DFT results

| formula | symmetry | case | method | remark | result | lab value |
|---|---|---|---|---|---|---|
| fluorinated alpha-Al2O3(0001), 15.3 F/nm² | - | reaction Al(acac)2* + F* + Hacac(g) → Al(acac)3* + HF(g) at a top Al atom (originally bonded to 3 O and 3 F), 1.37 nm² supercell | HSE06-D3(BJ)//r2SCAN+rVV10 | not checked against measurements; a state may be metastable | reaction energy of the ligand's uptake 0.69 eV | - |
| InGaZnO4 (amorphous, low density, 4.75 g/cm³) | - | In atom (bonded to 5 O at 2.03 to 2.38 Å), sample 4, generated by quenching, no defect introduced | LAK on r2SCAN geometries | such values missed their lab check, which had only other elements; a learned potential made the glass | ¹¹⁵In NQCC (C_Q) 230 MHz | - |
| HI* + O* → OH* + I* on Mo(321) | - | - | r2SCAN+rVV10//rev-vdW-DF2 | the same calculation in rev-vdW-DF2 missed its lab check | energy barrier measured from the isolated adsorbed reactants 0.07 eV | - |
| reaction Rh(acac)3* + H* → Rh(acac)2* + Hacac* on Rh(211) | - | Hacac: acetylacetone (enol), acac: acetylacetonate | harmonic transition-state theory on RPBE//rev-vdW-DF2 | the saddle is only one stage's, and another may be higher; DFT didn't follow the whole path | log10 of the forward rate coefficient in s⁻¹ per surface site at 200 °C, for unit coverages of the reactants -8.5; log10 of the forward rate coefficient in s⁻¹ per surface site at 300 °C, for unit coverages of the reactants -4.8; log10 of the forward rate coefficient in s⁻¹ per surface site at 400 °C, for unit coverages of the reactants -2.1; log10(k_rev/s⁻¹) at 300 °C, per site at unit coverages -14.4 | - |
| surface reaction CCHC(C)CHCHCC_ads → CCHCHC(C)CHC_ads + C_ads over Ru(0001) | - | - | harmonic transition-state theory on r2SCAN+rVV10//rev-vdW-DF2 | the same calculation in rev-vdW-DF2 missed its lab check on barriers | log10(kf/s⁻¹) at 200 °C 2.1; log10(kf/s⁻¹) at 300 °C 4.1; log10(kf/s⁻¹) at 400 °C 5.5; log10(k_rev/s⁻¹) at 300 °C, per site at unit coverages -1.9 | - |
| CH3CH2CHC adsorbed on W(110) | - | - | r2SCAN+rVV10//rev-vdW-DF2 | the same calculation in rev-vdW-DF2 missed its lab check | formation energy w.r.t. CH4(g) + H2(g) 2.19 eV | - |
| amorphous Si3N4 surface with 4.3 NH2 nm⁻² and 4.3 NH nm⁻² | - | RuO4 adsorbed on a full inhibitor layer of butylamine (bound by BuNH2 → C4H11N*; 1.7 per nm²), less one molecule per cell,, supercell area 1.16 nm², p_gas = 10 Pa | transition-state theory on optB88-vdW//r2SCAN+rVV10 | not checked against measurements; a better pose may have been missed; one patch of a glass that a learned potential made; the adsorbed precursor is ionized, so this holds only at about one per cell; the slab has a lower form; with estimated vibrations | log10 of the fractional coverage of physisorbed or chemisorbed intact molecules in equilibrium with the gas at 250 °C, not counting reactions -2.4 | - |
| bare m-HfO2(-111) surface | - | ordered monolayer of the carboxylic acid C5H10O2 (R-COOH → RCOO* + H*, R = butyl, H* on a surface anion) | optB88-vdW on rev-vdW-DF2 geometries | this kind of calculation missed its lab check | grafting density that minimizes the energy per molecule (candidates 2.29 and 4.58) 2.29 molecules/nm² | - |
| dried amorphous SiO2 substrate with exposed, strained silicon sites and 1.4 × 10¹⁴ free OH groups per cm² | - | Cl atom (in BCl2; bonded to B; one of 2 alike) of reacted BCl3 (split into BCl2 (on O) and Cl (on Si)), 0.69 nm⁻² coverage | r2SCAN ΔSCF on r2SCAN+rVV10 geometries | its lab check passed, but had no case like this; one small patch, and a learned potential made the glass; the surface is metastable, as it has a lower form; other products may be lower | EB(Cl 2p3/2) (adsorbate-free surface E_vac = 0, calibrated to one experimental line) 206.05 eV | - |
| gas-phase dissociation HfCp(NH2)3⁺ → HfCp(NH2)2 + NH2⁺ | - | - | ωB97M-V//ωB97X-D3(BJ) | not checked against measurements | energy of dissociation at 0 K 7.61 eV | - |
| Zr5CuBi3 | No. 193 | structure optimized with r2SCAN | r2SCAN + Boltzmann transport with a constant mean free path | not checked against measurements | Δρ⊥/ρ0 (orbital, averaged over three axes, Bλ = 100 T·nm) 3.1 %; Δρ⊥/ρ0 (orbital, averaged over three axes, Bλ = 1000 T·nm) 59 %; longitudinal orbital magnetoresistance Δρ/ρ at Bℓ = 100 T nm, averaged over three axes 1.5 %; longitudinal orbital magnetoresistance Δρ/ρ at Bℓ = 1000 T nm, averaged over three axes 20 % | - |
| H-terminated Si(111) (one H per top Si atom) with 5.2 H per nm² additionally adsorbed | - | removal of one surface atom as SiH3(g), 1.15 nm² supercell | RPBE//r2SCAN+rVV10 | not checked against measurements; a rebuilt layer, which a real surface needn't reach; an upper bound | removal energy at the easiest site found, with any ligands taken from the surface 2.63 eV | - |
| N_O defect in a-In-Ga-Zn-O with a cation ratio of In:Ga:Zn = 1:3:2 | - | charge +1, as N bonded to an O, with O bonded to Ga at 1.93 Å, Zn at 2.06 Å, and N bonded to Ga at 1.94 Å, Ga at 1.95 Å, Ga at 1.99 Å | r²SCAN | a learned potential made the glass | d_O-N 1.498 Å; highest harmonic frequency from a partial Hessian of the defect atoms only 862 cm^-1; atoms-in-molecules (AIM) charge on that oxygen atom -0.87 e; atoms-in-molecules (AIM) charge on that nitrogen atom -0.99 e | - |
| amorphous mixed oxide of indium, gallium and zinc in the atomic proportions 4:1:1 | - | In atom (bonded to 6 O; 2.97 Å from the defect) at interstitial H (charge -1; as a hydroxyl; nearest metals In at 2.5 Å, Zn at 2.6 Å, In at 2.7 Å, In at 2.7 Å and In at 3.0 Å) | HSE06 on r2SCAN geometries | such values missed their lab check, which had only other elements; a learned potential made the glass; it may ionize in a larger cell; metals trap two of the electrons, and in HSE06 such forms are almost never as stable as charge +1 | ¹¹⁵In NQCC (C_Q) -125 MHz | - |
| gas-phase dissociation Co(CO)(NO)(NCMe) → Co(NO)(NCMe) + CO | - | NCMe: acetonitrile | r2SCAN-D4//ωB97X-D3(BJ) | not checked against measurements | bond cleavage energy at 0 K 1.50 eV | - |
| one Ru atom on free-standing pristine graphene, at 6% biaxial tension | - | - | RPBE on r2SCAN+rVV10 geometries | the same calculation in r2SCAN+rVV10 missed its lab check | binding energy at the global-minimum site with respect to the free atom, positive if bound 1.68 eV; saddle-point energy for passing through, measured from the free-atom limit 2.60 eV | - |
| product complex of the gas-phase ligand exchange Cu(acac)2 + SiH2Cl2 → CuH(acac) + SiHCl2OC(CH3)(CHC(CH3)(O)) | - | doublet; acac: acetylacetonate | ωB97X-D3(BJ) | - | net spin population on the first reactant fragment 0.76 | - |
| an isolated pair of neutral V and Ni atoms | - | lowest electronic state found | scalar-relativistic r2SCAN | - | energy separation of the two lowest-lying electronic configurations found at an internuclear distance of 0.8 Å 0.21 eV; energy separation of the two lowest-lying electronic configurations found at an internuclear distance of 0.9 Å 0.52 eV; energy separation of the two lowest-lying electronic configurations found at an internuclear distance of 1 Å 0.32 eV; energy separation of the two lowest-lying electronic configurations found at an internuclear distance of 1.1 Å 0.13 eV; energy separation of the two lowest-lying electronic configurations found at an internuclear distance of 1.2 Å 0.03 eV; energy separation of the two lowest-lying electronic configurations found at an internuclear distance of 1.3 Å 0.09 eV | - |
| isolated sulfur adatom on an unsupported 2H-MoSe2 monolayer | - | - | HSE | not checked against measurements | neutral formation energy referenced to α-S 1.37 eV | - |
| vapor-phase SiH4 addition to VOCl3 producing V(SiH3)(OH)Cl3 | - | - | transition-state theory with Eckart tunneling on r2SCAN-D4//ωB97X-D3(BJ) | not checked against measurements; may be far slower at low pressure | log10 of the bimolecular rate constant in cm³/(molecule·s) at 100 °C (high-pressure limit) -36.0; log10 of the bimolecular rate constant in cm³/(molecule·s) at 200 °C (high-pressure limit) -31.4; log10 of the bimolecular rate constant in cm³/(molecule·s) at 300 °C (high-pressure limit) -28.2; log10 of the bimolecular rate constant in cm³/(molecule·s) at 400 °C (high-pressure limit) -26.0 | - |
| ZrNi2Si2 | No. 139 | - | RPBE | - | length of lattice vector a 3.7946 Å; lattice constant c 9.8017 Å | a = 3.75, c = 9.68 Å (diffraction) |
| substitutional Sn at the Ir site 0.6 Å below the Si-terminated IrSi(011) surface | - | axis convention b < a < c, Sn relaxes away from the substitutional site | RPBE on rescaled rev-vdW-DF2 geometries | the same calculation in rev-vdW-DF2 missed its lab check on pure metals; metastable, as the impurity lies lower away from the site | energy change on replacing one iridium atom with tin (source: solid α-tin, sink: solid iridium) 0.43 eV | - |
| gaseous Nb(SiH3)Cl4⁻ | - | doublet, anion of: tetrachloro(silyl)niobium | ωB97X-D3(BJ) | - | lowest spin population on an individual chlorine atom from Hirshfeld analysis 0.01; highest Cl Hirshfeld spin population 0.08 | - |
| the gas-phase reaction MnCp(CO)2(SMe2) → MnCp(CO)2 + Me2S | - | - | CCSD(T)//PBE0-D3(BJ) | a ground state's spin is unsure | reaction enthalpy for bond cleavage at 298 K 166.7 kJ mol⁻¹ | - |